Calculated properties

Formula  Symmetry  System  Theory  Remark  Result  expt.
Mo₂S₂SeTe  P3m1, No. 156  -1.5% biaxial strain in the (0001) plane  PBE+D3(BJ)  -  strain energy Es 6.829 meV per atom; average of the two in-plane principal stresses (tension taken as positive) -3.714 GPa  -
MgSiN2  P3m1  at 12 GPa  PBEsol  -  electron effective mass m* 0.31 mₑ  -
In₃AlN₄  Pm, No. 6  +3% biaxial strain in the (001) plane, other dimensions held  PBEsol  -  calculated direct band gap 0.170 eV  -
Sr₂CuO₂I₂  I4/mmm, No. 139  -  r²SCAN+D3(BJ)  doubtful  DOS near EF (about ±0.2 eV) 0.136 states/eV per atom  -
PbSnSTe  C2/m, No. 12  -1% uniaxial strain along [010]  PBE  -  a-axis length 14.59 Å; lattice constant b 4.347 Å; unit cell dimension c 7.632 Å; crystal density 6.776 g/cm3; mean NN distance 3.016 Å; smallest first-neighbour distance of tin 2.912 Å  -
trigonal Mg₃As₂  -  -  SevenNet-0 (machine-learned potential)  -  Hill-averaged shear modulus GH 16.44 GPa; aggregate Young's modulus Y (VRH) 44.63 GPa; elastic tensor component C11 84.88 GPa; elastic tensor component C12 48.39 GPa; elastic tensor component C13 31.38 GPa; elastic tensor component C33 80.49 GPa  -
Sn  Pmmn  -  LDA  doubtful: it includes the strain energy of another functional's geometry  energy relative to the Pm3̄m phase -32.13 meV per atom  -
Nb₂Ti₂CN  Pm, No. 6  -  MACE-MPA-0 (machine-learned potential)  -  Hill-averaged shear modulus GH 89.89 GPa; aggregate Young's modulus Y (VRH) 236.8 GPa; ν_VRH 0.317; aggregate compressional wave velocity VP 7.235 km/s; aggregate shear-wave velocity VS 3.742 km/s; Debye temperature from elastic wave velocities 526.9 K  -
SrZn₂Ga₂  P4/nmm, No. 129  -  rSCAN  doubtful: it includes the strain energy of another functional's geometry  ΔEf -0.38 eV per atom  -
Al₃As₂Sb  P3m1, No. 156  -3% biaxial strain in the (11-20) plane  PBEsol  -  calculated E_gap 0.30 eV  -
wurtzite BeSe  P6₃mc, No. 186  -  PBE  without LO-TO splitting  top zone-centre optical mode 549 cm-1  BeSe (F-43m): highest zone-centre phonon 501 cm⁻¹ (film, Raman scattering)
Ga₃N₂Sb  P3m1, No. 156  +1.5% biaxial strain in the (0001) plane  r²SCAN+rVV10  -  out-of-plane strain normal to (0001) -0.737 %  -
BiTaO₂Se₂  Cmmm, No. 65  -  MACE-MPA-0 (machine-learned potential)  -  Hill-averaged shear modulus GH 19.16 GPa; aggregate Young's modulus Y (VRH) 53.60 GPa  -
NaBiTi₂O₆  P4mm, No. 99  -  LDA  doubtful  electron effective mass m* 0.78 mₑ  -
HfC  P6₃mc, No. 186  -1.5% biaxial strain in the (0001) plane  PBE  -  out-of-plane strain normal to (0001) 2.706 %  -
BaPI  Cc, No. 9  +2.4% biaxial strain in the (010) plane  PBE  -  frequency of the lowest Γ-point optical mode (negative values denote imaginary frequencies) 21.65 cm-1  -
BaSnHf₂O₆  P4/mmm, No. 123  -  SevenNet-0 (machine-learned potential)  -  frequency of the lowest Γ-point optical mode (negative values denote imaginary frequencies) -154.3 cm-1  -
KMnSb  P4/nmm, No. 129  -  PET-OMat-S (machine-learned potential)  -  Hill-averaged shear modulus GH 13.06 GPa; aggregate Young's modulus Y (VRH) 33.05 GPa; ν_VRH 0.266; aggregate compressional wave velocity VP 3.254 km/s; aggregate shear-wave velocity VS 1.838 km/s; Debye temperature from elastic wave velocities 193.9 K  -
Na2MgSn  P63/mmc  -3% biaxial strain in the (0001) plane  mBJ  -  calculated E_gap 0.31 eV  -
HfSn3S8  P-4m2  -  r²SCAN+D3(BJ)  -  ΔEf -0.68 eV per atom  -
PdNiSn₂  Pmc2₁, No. 26  -  PBEsol  -  ΔEf -0.41 eV per atom  -
SrN2  I4/mmm  -  PBE  -  ΔEf -0.73 eV per atom  -
ThInTe  P4/nmm  -  r2SCAN  -  ΔEf -0.97 eV per atom  -
Sr4As2O  I4/mmm  -  HSE06@PBE  -  calculated direct band gap 1.995 eV  -
ReSSe  -  isolated sheet  r2SCAN  doubtful  E_vac − EF 3.73 eV  -
MoAl  Cmmm, No. 65  -  r2SCAN  -  mean atomic volume 15.1 A^3/atom  -
Cs₂TiGe₃O₉  P6₃/m, No. 176  -  PBE  -  mean atomic volume 16.3 A^3/atom  volume 15.46 Å³/atom (diffraction)
La₂Mn₃AuSi₄  P4̄m2, No. 115  -  LDA  -  DOS spin polarization near EF -18.34 %; maximum local spin moment 2.412 Bohr magnetons  -
Co₂Ni₂GeSi₃  Pm, No. 6  -  PBE  -  DOS near EF (about ±0.2 eV) 0.391 states/eV per atom  -
Au₂In₂Bi  P3m1, No. 156  -  PBEsol  -  DOS near EF (about ±0.2 eV) 0.375 states/eV per atom  -
CdBi₂S₄  -  isolated sheet  PBE  -  calculated E_gap 1.16 eV  -
GeSi₃C₄  P3m1, No. 156  -1.5% biaxial strain in the (0001) plane  r2SCAN  -  calculated E_gap 2.25 eV  -